Computed values

Task: estimate the LDA+U result for rhombohedral ZrMnY₂S₆ (R3, No. 146) (spin spiral, turn angle 120°).
Answer: largest spin moment on one atom 4.261 μB and energy relative to the parallel start -5.304 meV per Mn atom

Task: estimate the HSE result for hexagonal MnAgS₂ (P6₃/mmc, No. 194) (keeping the AgNiS₂ lattice).
Answer: largest spin moment on one atom 2.107 μB

Task: estimate the LDA result for CrTi2Te4 (C2/m) (spins 120° spiral).
Answer: largest spin moment on one atom 2.550 μB and energy relative to the parallel start 33.85 meV per Cr atom

Q: What does HSE give for tetragonal FeCa₂O₃Cl (P4/nmm, No. 129)?
A: The largest spin moment on one atom is 4.168 μB.
In the lab, it shows an ordered moment of 3.89 μB (for Fe, at 4 K, by neutron diffraction, on a powder).